Calculated properties

With HSE, we obtain for orthorhombic ZnCu2B2S5 (space group C2221) a computed direct gap E_g^dir of 3.17 eV.
Calculations on rhombohedral Al2LuLaO6 (space group R32) with HSE yield a computed VBM–CBM gap of 6.66 eV.
With a Pourbaix diagram (r2SCAN, with tabulated energies of ions and oxides), we obtain for tetragonal HfSiO4 (space group I41/amd) a decimal logarithm of the solubility in mol/kg at an electrode potential of 1 V and pH 13 of -4.8.
Calculations on rhombohedral CrCl3 (space group R-3c) with r²SCAN yield a net magnetization of 0.75 μ_B/atom. Experimentally, CrCl3 (R-3) has a saturation moment per atom of 0.72 μB (in a saturating field, magnetometry).
With HSEsol, we obtain for K2Li3InTe4 (space group Pmc21) an average volume per atom of 29.9 Å³ per atom.
With r²SCAN, we obtain for La3Y5Mg5Zn2 (space group I4mm) a net magnetization of 0.10 μ_B/atom.
With r²SCAN, we obtain for hexagonal BeNi4Sc (space group P6/mmm) a ΔH_f of -0.35 eV per atom.
With HSE, we obtain for rhombohedral U3BaCs4O12 (space group R-3m) a computed VBM–CBM gap of 3.75 eV.
Calculations on rhombohedral ThLa2O5 (space group R-3m) with DD-r2SCANH with spin-orbit coupling yield a computed VBM–CBM gap of 6.37 eV.
Calculations on orthorhombic TiLa2O5 with r²SCAN yield an electronic contribution to the dielectric constant from r2SCAN of 4.24.
With r2SCAN+U, we obtain for cubic AuFeK2F6 (space group Fm-3m) a ΔH_f of -2.34 eV per atom.
Calculations on hexagonal HgTe (space group P63/mmc) with r2SCAN+D4 yield a mass per unit volume of 9.68 g/cm³, a formation energy ΔE_cp relative to the most competing phases of 154 meV/atom and a density of states at the Fermi level of 0.41 per eV per atom. Experiment gives HgTe (zincblende, F-43m) a density of 8.12 g/cm³ (calculated from unit cell).